Compound  Space group  Case  Functional  Result  expt.
Y3Ag2Al  P4/mmm  Zn substituting for Ag, 1 in 8  DFT (r2SCAN)  unit-cell parameter a 3.602 Å; c 10.94 Å; mean dopant–neighbour distance over the 8 closest atoms 3.112 Å; relative change in mean atomic volume -0.334 %  -
LiNbO3-type ZnSnO3  -  -  DFT (r2SCAN)  unit-cell parameter a 5.270 Å; c 14.02 Å  a = 5.262, c = 14.003 Å (powder)
K3Sb2  C2/c  Ca substitutional on K (Ca_K) (14-fold site), substituted fraction x = 1/18  DFT (r2SCAN)  unit-cell parameter a 9.131 Å; unit cell dimension b 9.556 Å; c 9.103 Å; mean dopant–neighbour distance over the 14 closest atoms 3.924 Å; relative change in mean atomic volume -2.478 %  -
Tl2Pt2O7  Fd-3m  Cd substitutional on Tl (Cd_Tl), substituted fraction x = 1/8  DFT (r2SCAN)  unit-cell parameter a 10.18 Å; mean dopant–neighbour distance over the 8 closest atoms 2.412 Å; relative change in mean atomic volume -0.288 %  -
Pd2TeSe6  P-31m  -  DFT (r2SCAN)  unit-cell parameter a 6.650 Å; c 5.179 Å; density ρ 6.816 g/cm3; mean nearest-neighbour distance 2.591 Å; minimum distance between any two atoms 2.567 Å  -
monoclinic WP2  -  Cl substitutional on P (Cl_P) (8-fold site), 4.17% Cl doping  DFT (r2SCAN)  unit-cell parameter a 8.476 Å; unit cell dimension b 3.200 Å; c 7.504 Å; mean dopant–neighbour distance over the 8 closest atoms 2.768 Å; relative change in mean atomic volume 0.804 %  -
Sr3Pd3Si  P-1  -  DFT (r2SCAN)  unit-cell parameter a 4.368 Å; unit cell dimension b 6.154 Å; c 14.54 Å  -
Sr2Cu4InGe3  P-4m2  -  DFT (r2SCAN)  unit-cell parameter a 4.297 Å; c 10.41 Å  -